First-principles data

HSE run on GaV2Ta (No. 123) finished: volume = 14.6 Å³/atom
GGA-PBEsol run on InAlSc2YN5 (No. 8) finished: volume = 11.6 Å³/atom
SevenNet-l3i5 (machine-learned potential) run on CdPbSrO2Br2 (No. 8) finished: volume = 24.3 Å³/atom
GGA-PBEsol run on rock-salt HfC (Fm-3m), +0.5% uniaxial strain along [110] finished: volume = 12.3 Å³/atom
LDA run on CrTiSi3C5 (P3m1), +1% biaxial strain in the (0001) plane finished: volume = 11.0 Å³/atom
GGA-PBEsol run on Sc4GaN5 (I4/m) finished: volume = 10.9 Å³/atom
vdW-DF3-opt1 run on Zn2K2PAs (No. 187) finished: volume = 24.4 Å³/atom
GGA-PBEsol run on YScAlN3 (C2/m) finished: volume = 11.3 Å³/atom
r2SCAN+D3(BJ) run on monoclinic arsenic telluride, +1% biaxial strain in the (001) plane finished: volume = 29.4 Å³/atom; vs measured: unstrained As2Te3 (C2/m): volume = 28.47 Å³/atom (diffraction)
r²SCAN run on ordered Cd0.6Hg0.4Te (No. 160) finished: volume = 35.4 Å³/atom
r²SCAN run on ordered AlP0.625Sb0.375 (No. 6), +1.5% biaxial strain in the (010) plane finished: volume = 24.0 Å³/atom
HSE run on rock-salt indium phosphide (No. 225) finished: volume = 20.5 Å³/atom; vs measured: InP (F-43m): volume = 25.27 Å³/atom (diffraction)
MS-B86bl run on Al5NbTi2 (No. 25) finished: volume = 16.2 Å³/atom
GGA-PBEsol run on Al2InScN4 (No. 12), at 6 GPa finished: volume = 9.8 Å³/atom
PET-OMAD-S (machine-learned potential) run on ZnGeSb (P-3m1) finished: volume = 26.0 Å³/atom
HSE run on vanadium monoselenide (No. 194), -1.6% biaxial strain in the (0001) plane (remark: not the ground state) finished: volume = 19.0 Å³/atom; vs measured: unstrained VSe (P63/mmc): volume = 16.59 Å³/atom (diffraction)
r²SCAN run on dihafnium nitride (No. 166) finished: volume = 15.4 Å³/atom
r2SCAN+D3(BJ) run on lithium metaborate (No. 15) finished: volume = 9.5 Å³/atom; vs measured: LiBO2 (P21/c): volume = 9.26 Å³/atom (diffraction)
HSE run on BaLi2O2 (No. 164) finished: volume = 13.7 Å³/atom
LDA run on Al3N2As (P63mc) finished: volume = 13.5 Å³/atom
GGA-PBEsol run on Mo3V (No. 225) finished: volume = 14.7 Å³/atom
GGA-PBEsol run on fluorite-type platinum dialuminide finished: volume = 17.1 Å³/atom; vs measured: volume = 17.20 Å³/atom (diffraction)
MACE-MPA-0 (machine-learned potential) run on α-PbO2-type silica finished: volume = 7.9 Å³/atom; vs measured: SiO2 (P3221): volume = 13.03 Å³/atom (diffraction)
PET-OMat-S+D3(BJ) (machine-learned potential) run on tetracyanoethylene (No. 14), at 1 GPa finished: volume = 14.1 Å³/atom